Within an independent-particle absorption spectrum (r²SCAN, shifted to HSE06's gap), anti-PbCl2-type Cs2Se is found to have a calculated height of the onset of absorption above the band gap of 0.37 eV. a (130)-oriented Ti4GaC2 surface in Cmcm was studied in r²SCAN+rVV10, where its surface energy equals 2.22 J/m². Within DFT-r2SCAN, HfMn6Ge6 in P6/mmm is found to have a bulk modulus of 147 GPa. Cs4As3 in Cmcm was studied in r²SCAN+rVV10, where its formation energy equals -0.60 eV per atom. V2Cu in P21/m was studied in OFR2, where its calculated band gap equals 0.00 eV. Pr2Pd4P3 in I-4m2 was studied in DFT-r2SCAN, where its density equals 7.96 g/cm³, its energy above competing phases equals -30 meV/atom and its states at Fermi level equals 0.17 per eV per atom. CuRuO4 in Pnc2 was studied in Meep, on r²SCAN, where its wire-grid extinction ratio at 248 nm equals 19.7 dB and its wire-grid transmittance at 248 nm equals 44 %. Within r²SCAN, harmonic, Nb2ReB2 in P4/mbm is found to have a lowest optical phonon at Γ (negative if imaginary) by r2SCAN of 151 cm⁻¹, a highest phonon at Γ without the LO shift by r2SCAN of 586 cm⁻¹, a lowest phonon among the waves that double the cell (negative if imaginary) by r2SCAN of 106 cm⁻¹, a most imaginary phonon (negative, or 0 if there is none) by r2SCAN of 0 cm⁻¹, a top of the phonon spectrum by r2SCAN of 616 cm⁻¹ and a mean phonon frequency by r2SCAN of 338 cm⁻¹. Within DFT-HSE06, chalcopyrite BeSiAs2 is found to have a calculated least direct gap of 1.65 eV, a calculated band gap with spin-orbit coupling of 1.54 eV, a density of 4.12 g/cm³ and an energy above competing phases of -111 meV/atom. TlNbTeO6 in Ima2 was studied in a switching path (energies and Berry phases in r²SCAN), where its ideal switching field equals 3.2 MV/cm. Within revTPSS, CaCuGa4 in Cmcm is found to have a density of 6.07 g/cm³ and a states at Fermi level of 0.26 per eV per atom. Within r²SCAN with the gap of G0W0@r²SCAN, with independent particles, Ba3SiO5 in I4/mcm (gap: G0W0) is found to have a highest principal long-wave refractive index of 1.81 and an energy of the single oscillator that stands for its dispersion of 11.7 eV. Within DFT-r2SCAN, Mo3B in Cmcm is found to have a density of 9.43 g/cm³, an energy above competing phases of 79 meV/atom, a cohesive energy of 5.95 eV/atom and a states at Fermi level of 0.63 per eV per atom. Zr4AuIn3 in P4/mmm was studied in the bands' velocities (r²SCAN, with PBEsol's spin-orbit correction), where its plasma energy in r2SCAN, with any correction for spin-orbit coupling equals 3.91 eV. Os2Ge3 in Pbcn was studied in DFT-r2SCAN, where its calculated least direct gap equals 0.90 eV. Within r²SCAN0, Mg2CdO3 in P-3m1 is found to have a formation energy of -2.36 eV per atom. K2AuSb in Cmcm was studied in DFT-r2SCAN, where its formation energy equals -0.62 eV per atom. Within DFT-HSE06, YCuTe2 in P3m1 is found to have a calculated band gap of 1.13 eV. Experimentally, YCuTe2 (low-temperature trigonal, P-3m1) has a band gap of 0.6 eV (ceramic). La2Ag5Cd5 in Pmmm was studied in isotropic Eliashberg theory in r²SCAN, where its superconducting temperature by isotropic Eliashberg theory equals 0.5 K. Ca2HfO4 in Pbam was studied in the Wannier-Mott model (on r²SCAN's masses and permittivity), where its binding energy of the exciton by the Wannier-Mott model equals 0.502 eV and its radius of the exciton by the Wannier-Mott model equals 3.8 Å. Within r²SCAN+rVV10, from the optical spectrum, MnNi6As in P4/mmm is found to have a plasma energy of the free electrons of 4.21 eV. Within r²SCAN+rVV10, NaAsS2 in P21/c is found to have a volume of 22.6 Å³ per atom. When it is measured, the volume is 23.13 Å³/atom (diffraction). CaAu5Cd in I-4m2 was studied in DFT-r2SCAN, where its bulk modulus equals 106 GPa. Zr3O3N2 in Cmcm was studied in Boltzmann equation in the hybrid HSE06, where its share of the lattice thermal conductivity that is tunnelling between modes at 300 K by the Boltzmann equation in HSE06 equals 3.00 %, its ratio of the best direction's lattice thermal conductivity to the worst's at 300 K by the Boltzmann equation in HSE06 equals 1.40, its lattice thermal conductivity in HSE06 at 300 K in the worst direction equals 12.8 W/(m K), its mean width of the phonons, as a share of their frequency, at 300 K by the Boltzmann equation in HSE06 equals 1.60 % and its mean lattice thermal conductivity at 300 K by the Boltzmann equation in HSE06 equals 15.68 W/(m K). a (20-1)-oriented thortveitite-type Sc2Si2O7 surface was studied in DFT-r2SCAN, where its surface energy equals 1.23 J/m². Within rev-vdW-DF2, Ta2Te3 in C2/m is found to have a formation energy of -0.33 eV per atom. VCrB4 in P6/mmm was studied in r²SCAN, from the optical spectrum, where its plasma energy of the free electrons equals 3.52 eV. Within r²SCAN0, Ca3Ga4O9 in Cmm2 is found to have a calculated band gap of 5.63 eV. Hf3ZrN4 in P63/mmc was studied in G0W0@r²SCAN, where its lifetime of electrons at 2 eV by G0W0 equals 8.9 fs, its inelastic mean free path of electrons at 2 eV by G0W0 equals 5.3 nm, its inelastic mean free path of electrons at 5 eV by G0W0 equals 0.7 nm, its lifetime of holes at 2 eV by G0W0 equals 5.6 fs and its inelastic mean free path of holes at 2 eV by G0W0 equals 4.2 nm. Within AMSET without the carriers' screening of phonons (r²SCAN's bands fitted to HSE06's, with spin-orbit coupling), Cu2MgSiTe4 in I-42m is found to have a share of polar phonons in the pure crystal's scattering of holes at 600 K of 91 %, a ratio of the best axis's peak power factor with holes at 600 K by AMSET to the worst axis's at that doping of 1.1, a peak power factor with holes at 600 K by AMSET along the best axis of 26.2 μW/(cm K²), a conductivity with 10¹⁹ holes per cm³ at 600 K by AMSET of 104 S/cm and a mobility with 10¹⁹ holes per cm³ at 600 K by AMSET of 65 cm²/(V s). Within DFT-r2SCAN, Cu3SeBr2 in Imm2 is found to have a formation energy of -0.30 eV per atom. ZnAlSbTe in P3m1 was studied in DFT-HSE06, where its calculated least direct gap equals 1.49 eV, its density equals 4.85 g/cm³ and its energy above competing phases equals 13 meV/atom.